First-principles data

Compound & Space group & Case & Functional & Volume [Å3/atom] & measured \\
\hline
ordered Ta$_{1.5}$Nb$_{0.5}$WPt & Pmm2 & - & r2SCAN+rVV10 & 16.6 & - \\
cubic perovskite NbSrO$_3$ & - & ε$_{biax}$ = -1% in the (001) plane & MACE-MPA-0 (machine-learned potential) & 13.4 & unstrained NbSrO3 (Pnma): volume 13.07 Å³/atom (diffraction) \\